Compound	Space group	System	Functional	Remark	Result	measured
As1 Ba1 O6 V1(11-20) slab	P312	7.5 Å thick layer	r2SCAN	-	electron affinity (EA) 5.4 eV	-
C1 Ge1 Si8	R3m	Pb_Si defect (site 1 of 8), 1-in-32 replacement	HSE06	-	substitution energy 2.0 eV	-
Ba1 H4 Mg1(110) slab	Cmcm	11.8 Å thick layer	r2SCAN+SOC	-	electron affinity (EA) 0.8 eV	-
C3 W4(11-20) slab	R-3m	4.5 Å thick layer	HSE06	-	calculated energy band gap 0.0 eV	-
Cs2 Sn1 Te4 Zn1(100) slab	I-42m	13.5 Å thick layer	r2SCAN+SOC	doubtful: it includes the strain energy of another functional's geometry	surface energy γ 0.2 J m-2	-
L21 ZrNi2Ga	-	-	MGGAC	-	calculated energy band gap 0.0 eV	band gap = 0 eV (a metal, no gap)
LaPt4Al3	R-3m	Zn substituting for Al (8-fold site), 1 in 21	optB88-vdW	doubtful: it includes the strain energy of another functional's geometry	substitution energy 1.1 eV	-
Cu4Al2InBS8	C2	-	B3PW91	doubtful: it includes the strain energy of another functional's geometry	excess enthalpy over a mechanical mixture of I-4 Cu2AlBS4 and I-4 Cu2AlInS4 40.13 meV/atom	-
Cu2CrS4	I-42m	sheet, 1 layer	r2SCAN+rVV10	-	enthalpy of formation -0.4 eV per atom	-
Sn2Ge3S2Se3	Cm	Li substituting for Ge (site 1 of 3), 1 in 9	LDA	doubtful: it includes the strain energy of another functional's geometry	substitution energy -1.7 eV	-
SrMgIn3	I-4m2	(100) surface, 9.3 Å film	PBEsol	-	surface energy γ 0.8 J m-2	-
TaRu3	P63/mmc	(0001) surface, 8.7 Å film	vdW-DF-cx	doubtful	D(E) averaged from about 0.2 eV below to about 0.2 eV above EF 0.968 states/eV per atom	-
Ag7 Pd1 Pt1	P-6	-	LAK	-	calculated energy band gap 0.0 eV	-
Bi1 H1 O6 Se2	Cmc2_1	2D sheet, 2-layer slab	HSE06+D3(BJ)	-	calculated Eg^dir 4.378 eV	-
Al1 N2 Sc3	P6_3/mmc	B_N defect, 1-in-16 replacement	r2SCAN+rVV10	doubtful: it includes the strain energy of another functional's geometry	substitution energy 5.0 eV	-
C2 S2 Sc3 Y1	P3m1	V_Sc^{×} defect (site 3 of 3), 32 atoms/cell	r2SCAN	-	average outward movement of the atoms coordinating the defect site 0.109 Å; maximum host-atom displacement 0.188 Å	-
Sb6 Sc5 Zr1(010) slab	C2/m	6.1 Å thick layer	PET-MAD-S 1.6 (machine-learned potential)	-	surface energy γ 1.2 J m-2	-
Al3 As3 Ga5 P5	P1	V_Ga^{×} defect (site 3 of 5), 32 atoms/cell	PBEsol	doubtful: the moment doesn't fit the electron count, so bands are partly filled on this k-mesh	net spin magnetization integrated over the cell 0.556 μB; largest local magnetic moment (spin contribution) 0.079 μB	-
Nb2VC2	P4/mbm	-	r2SCAN	-	D(E) averaged from about 0.4 eV below to about 0.4 eV above EF 0.449 states/eV per atom; Voigt–Reuss–Hill shear modulus 157.7 GPa; E_VRH 398.8 GPa; elastic constant C11 491.2 GPa; elastic constant C12 179.8 GPa; elastic constant C13 176.0 GPa	-
Cu1 Pt8 Y3	P1	-	MS-B86bl	-	D(E) averaged from about 0.4 eV below to about 0.4 eV above EF 0.568 states/eV per atom	-
Hf2 In3 Mg1	Cmmm	-	PBEsol	-	lowest q = 0 optical phonon frequency ν_opt (minus sign if imaginary) 96.81 1/cm	-
Ba2 I1 K1 O6	R-3	Cs_K defect, 1-in-4 replacement	DSH	-	calculated widest DOS gap near the Fermi level EF 6.613 eV; calculated electronic gap between occupied and empty levels 6.613 eV	-
Zr2Se	P63/mmc	Te substituting for Se, 1 in 8	WC	-	D(E) averaged from about 0.4 eV below to about 0.4 eV above EF 0.617 states/eV per atom	-
Al1 S3 Se1 Ta1	C2/m	-	SevenNet-0 (machine-learned potential)	doubtful: it includes the strain energy of another functional's geometry	excess enthalpy over a mechanical mixture of P2/m AlTaS4 and P2/m AlTaSe4 4.257 meV/atom	-
Bi1 Co1 La3(100) slab	I4/mcm	11.2 Å thick layer	WC	-	electron work function 1.2 eV	-
Ca1 Sn1 Sr1	P31m	V_Sn^{×} defect (next to 6 Ca and 3 Sr), 27 atoms/cell	PBEsol	doubtful	net spin magnetization integrated over the cell 0.489 μB; largest local magnetic moment (spin contribution) 0.008 μB	-
Ga3 Ru1 Sc1	Pm-3m	-	MS-PBEl	-	D(E) averaged from about 0.4 eV below to about 0.4 eV above EF 0.346 states/eV per atom	-
As1 Ga3 In2 Sb4(100) slab	Imm2	6.6 Å thick layer	HSE03	-	ionisation energy 4.8 eV	-
hexagonal PdTe(10-10) slab	-	3.6 Å thick layer	HSE06	doubtful: it includes the strain energy of another functional's geometry	surface energy γ 0.3 J m-2	-
Cu2 La1 O4	I4_1/a	V_Cu^{×} defect, 28 atoms/cell	PBEsol	-	D(E) averaged from about 0.4 eV below to about 0.4 eV above EF 0.305 states/eV per atom; spin polarisation of the electronic states near the Fermi level 9.88 %; net spin magnetization integrated over the cell 0.885 μB; largest local magnetic moment (spin contribution) 0.219 μB	-
Ge2 Si3 Sn5	Cm	-	mBEEF	doubtful: it includes the strain energy of another functional's geometry	enthalpy of formation 0.1 eV per atom	-
Ag4 La1 Zn1	F-43m	Li_Ag defect, 1-in-16 replacement	BEEF-vdW	doubtful: it includes the strain energy of another functional's geometry	substitution energy -0.4 eV	-